* triclinic cesium silver fluoride Cs$_3$AgF$_6$ (space group P$\bar{1}$), at p = 4 GPa: HSE06 (remark: doubtful: the cells may be in different spin or electronic states, so their differences needn't come from the stated change) calculated minimum direct band gap 2.301 eV
* tetragonal Pt$_2$SrB$_2$C (space group I4/mmm): MS-PBEl DOS within ~0.2 eV of E$_F$ 0.144 states/eV per atom
* FeSi-type ruthenium monosilicide, uniaxial strain ε = -1.5% along [001]: r2SCAN lowest optical phonon frequency at Γ (imaginary shown as negative) 166.3 1/cm
* NaLiBe2P2 (space group P-3m1): TASK (remark: doubtful) effective mass of electrons 0.48 mₑ
* Na3NbS2Se2 (space group Fmm2): r2SCAN lowest optical phonon frequency at Γ (imaginary shown as negative) 44.45 1/cm
* tetragonal Co-Ni-Ag compound Co$_2$Ni$_3$Ag (space group P4/mmm), +1.5% biaxial strain parallel to (001): r2SCAN+SOC total magnetic moment per atom 0.97 μB per atom
* hexagonal BaFI (space group P$\bar{6}$m2): PBEsol+D3(BJ) calculated band gap 3.89 eV
* Na2Li2ZrO4 (space group C2/m): MACE-MPA-0 (machine-learned potential) mean atomic volume 12.6 A^3/atom
* orthorhombic dimagnesium silicate (Mg$_2$SiO$_4$) (space group Cmc2$_1$), -1.2% biaxial strain parallel to (001): MS0 mean atomic volume 8.5 A^3/atom [expt.: unstrained Mg2SiO4 (Pnma): volume = 10.37 Å³/atom (295 K, diffraction)]
* tetragonal Cu-Al compound Cu$_3$Al (space group I4/mmm): EAM (force field) mean atomic volume 12.2 A^3/atom
* tetragonal lithium strontium copper oxide LiSr$_2$CuO$_4$ (space group P4/mmm): optB86b-vdW (remark: doubtful: the gap is so narrow that the bands may be crossed or inverted) calculated minimum direct band gap 0.677 eV
* hexagonal yttrium selenide fluoride (YSeF) (space group P$\bar{6}$m2): LAK hole eff. mass (directional harmonic avg.) 0.577 mₑ